Simulation summary

We ran mBEEF on HfCoGe2 (space group P4/nmm, no. 129) ((110) in-plane biaxial strain of +4.5%) and found that its calculated band gap is 0.0 eV.
We ran HSEsol+SOC on CsRbAu2Cl2F4 (space group Cm, no. 8) and found that its lowest optical phonon at the zone centre (negative if imaginary) is 30.98 cm⁻¹.
We ran DFT-LDA on WPdNi (space group Cmcm) and found that its volume is 13 Å³ per atom.
When sulfur (space group P3_221, no. 154) (under uniaxial strain of -0.75% in the [0001] direction) is calculated with rVV10 (remark: doubtful: it relaxed to a cell whose proportions differ from the given one's by over 8%), the energy relative to the unstrained cell is 0.553 meV/atom and the uniaxial stress, positive in tension is -0.932 GPa.
We ran GGA-PBEsol on rock-salt ZrN (space group Fm-3m) (+3% biaxial strain in the (111) plane) and found that its volume is 12 Å³ per atom. Experiment gives unstrained ZrN (Fm-3m) a volume of 11.99 Å³/atom (diffraction).
When silver zinc phosphate (space group I-4, no. 82) is calculated with PBEsol+U, the static permittivity is 7.
We ran HSE06+BSE on SiGeN2O (space group P2_1, no. 4) and found that its refractive index at 589 nm with excitons is 1.999.
When sodium tellurite (space group P321, no. 150) is calculated with MACE-MPA-0 (machine-learned potential), the volume is 16 Å³ per atom. In the lab, Na2TeO3 (P21/c) shows a volume of 14.67 Å³/atom (diffraction).
We ran GGA-PBEsol on ZnPt2In (space group Pmm2, no. 25) (lattice fixed to that of MgPt2In) and found that its lowest optical phonon at the zone centre (negative if imaginary) is 31.18 cm⁻¹.
When HgZnPb2Bi4 (space group I-4, no. 82) is calculated with HSE12s, the calculated band gap is 0.0 eV.
We ran MACE-MPA-0 (machine-learned potential) on Nb5WC3 (space group P3m1) and found that its volume is 14 Å³ per atom.
When V4As2CN (space group P-3m1, no. 164) is calculated with r2SCAN+SOC, the volume is 12 Å³ per atom.